* WGe2SiO8 (space group C2/m): r²SCAN formation energy -2.01 eV atom⁻¹
* monoclinic As4BaCu9Fe (space group No. 12): GGA-PBE largest single-site spin moment (m_max) 2.460 μ_B
* orthorhombic AgMn3Ni2P3 (space group No. 38), +1.6% biaxial strain in the (001) plane: LDA total magnetic moment per atom 0.71 μ_B/atom
* monoclinic ordered Mg0.25Cd0.25Zn0.5O (space group No. 8): GGA-PBEsol ρ_calc 5.343 g/cm³, mean nearest-neighbour (NN) spacing 1.996 angstrom, lattice parameter a 12.10 angstrom, lattice constant b 3.332 angstrom, unit-cell parameter c 5.764 angstrom, β (conventional cell) 117.6 degrees
* cubic Ba2CoMoO6 (space group No. 225), at 5 GPa: GGA-PBEsol electronic DOS in a window of about ±0.2 eV centered on the Fermi energy 0.419 states/eV per atom, spin polarization near the Fermi level -96.54 %, largest single-site spin moment (m_max) 2.587 μ_B [lab value: Ba2CoMoO6 (Fm-3m) at ambient pressure: ordered moment = 2 μB (for Co, 4 K, neutron diffraction)]
* trigonal Ge2Se2SnTe (space group No. 164): SevenNet-l3i5 (machine-learned potential) V/N 26.0 Å³ per atom
* CoAgCu (space group P3m1), -4.5% biaxial strain in the (0001) plane, other dimensions held: MACE-MPA-0 (machine-learned potential) strain energy E_s 70.06 meV per atom, average in-plane stress (tensile positive) -20.84 GPa
* rhombohedral Ag2In (space group No. 166): PET-OMAD-S (machine-learned potential) formation energy 0.03 eV atom⁻¹